Simulation summary

HfZrTiS6 in R3 was studied in rSCAN, where its me* equals 0.62 m₀.
Within PET-OMAD-S (machine-learned potential), HfAl₂SrO₆ in P4/mmm, No. 123 (at 6 GPa) is found to have a wavenumber of the lowest-lying optical phonon at the Brillouin zone centre (negative if imaginary) of -216.7 cm-1.
Within DFT (PBE), K3TaNb2O9 in Cm (-1% biaxial strain in the (100) plane) is found to have a calculated band gap Eg of 2.00 eV.
Within PBEsol+D4, AuNa₂KO₂ in I4mm, No. 107 is found to have an average volume per atom of 17.9 Å³/atom. In experiments on AuNa2KO2 (Pnnm), the volume is 18.71 Å³/atom (diffraction).
tetrataenite (FeNi) (+1% biaxial strain in the (001) plane) was studied in CHGNet 0.3.0 (machine-learned potential), where its total energy per atom referenced to zero strain equals 0.319 meV/atom and its average of the two in-plane principal stresses (tension taken as positive) equals 0.393 GPa.
Within rev-vdW-DF2, InBN2 in Amm2 is found to have an average volume per atom of 11.7 Å³/atom.
Within Tersoff (force field), GaN (at 2.5 GPa) (remark: without LO-TO splitting) is found to have a highest-frequency Γ mode without LO–TO splitting of 801 cm-1. In the lab, GaN (P63mc) at ambient pressure shows a highest zone-centre phonon of 692 cm⁻¹ (300 K, inelastic x-ray scattering).
Within DFT (PBEsol), TiSi3O8 in P3 is found to have an average volume per atom of 17.6 Å³/atom.